DFT results

HSE06 hybrid DFT gives a Mn atom occupying a Cd lattice site (Mn_{Cd}) in tetragonal CdSiP2 [I-42d, #122] (site fraction 1/10) a substitutional energy of -0.49 eV.
r²SCAN+rVV10 predicts that triclinic Hf2Pt2Se3Te5 [P1, #1] has a lattice constant a of 3.886 angstrom, a lattice constant b of 6.727 angstrom and a lattice constant c of 12.74 angstrom.
r²SCAN+rVV10 predicts that rhombohedral LiCrSe2 [R-3m, #166] has a hole conductivity effective mass (directional harmonic mean) of 0.801 m0 and a highest spin magnetic moment among all atomic sites of 3.060 μB.
r2SCAN meta-GGA gives a W atom occupying a Pt lattice site (W_{Pt}) in pyrite PtN2 (site fraction 1/8) a substitutional energy of 1.00 eV.
HSE06+D3(BJ) predicts that a neutral Te vacancy defect (Vac_{Te}) (site 5 of 7) in monoclinic HfZr3SeTe7 [Pm, #6] (24-atom supercell) has an electronic density of states near the Fermi level (within about 0.4 eV) of 0.302 states/eV per atom.
HSE06+D3(BJ) predicts that a neutral Ta-on-W antisite (site 2 of 2) in TaW3Se8 [Imm2] (24-atom cell) has an electronic density of states near the Fermi level (within about 0.4 eV) of 0.231 states/eV per atom.
HSE06 hybrid DFT predicts that the (10-10) facet of hexagonal Cr3Fe3GeAs2 [P-62m, #189] (10.2 Å thick film) has an electronic density of states near the Fermi level (within about 0.2 eV) of 0.236 states/eV per atom, a spin polarisation in the vicinity of the Fermi level of 0.82 % and a highest spin magnetic moment among all atomic sites of 3.489 μB.
DFT (PBEsol) predicts that rhombohedral Cd4HgZnTe6 [R3, #146] has a computed widest gap in the density of states around EF of 0.427 eV and a computed electronic gap between occupied and empty levels of 0.427 eV.
r²SCAN+D4 predicts that the (100) surface of Cs2CuAuI6 [I4/mmm] (4.0 Å film) (remark: doubtful: it includes the strain energy of another functional's geometry) has a specific surface energy of 0.16 J m⁻².
HSE06+D3 gives a nanosheet of trigonal HgBr2 [P-3m1, #164] (4 ML) a computed Eg^dir of 2.789 eV. Experimentally, bulk HgBr2 (Cmc21) has a band gap of 3.5 eV (end member of Hg(BrxI1-x)2).
HSE06 hybrid DFT gives the (110) facet of tetragonal Sr3PbTe4 [P4/mmm, #123] (9.8 Å thick film) a computed Eg^dir of 1.916 eV.
r2SCAN meta-GGA gives the (100) facet of tetragonal DyCo2Si2 [I4/mmm, #139] (3.8 Å thick film) (remark: doubtful: the cell isn't fully relaxed) a specific surface energy of 2.15 J m⁻².
r²SCAN+rVV10 gives the (010) facet of monoclinic ordered PbS0.2Te0.8 [C2/m, #12] (6.7 Å thick film) a specific surface energy of 0.61 J m⁻².
r2SCAN meta-GGA gives tetragonal Y3Ge2 [P4/mbm, #127] an electronic density of states near the Fermi level (within about 0.2 eV) of 0.810 states/eV per atom.
r2SCAN meta-GGA predicts that orthorhombic SrMgSn [Pnma, #62] has a lattice constant a of 8.211 angstrom, a lattice constant b of 4.884 angstrom, a lattice constant c of 8.848 angstrom, a mass per unit volume of 4.317 g cm⁻³, a nearest-neighbor distance averaged over all atoms of 3.109 angstrom and a mean nearest-neighbour (NN) distance of tin for a coordination number of 9 of 3.268 angstrom. In experiments on it, a = 8.18, b = 4.92, c = 8.75 Å (diffraction, on the paper's own axes).
HSE06 hybrid DFT predicts that a Ru atom occupying a Rh lattice site (Ru_{Rh}) (site 1 of 3) in orthorhombic Sr2LaRh4Sb3 [C222, #21] (site fraction 1/12) has an electronic density of states near the Fermi level (within about 0.4 eV) of 0.430 states/eV per atom.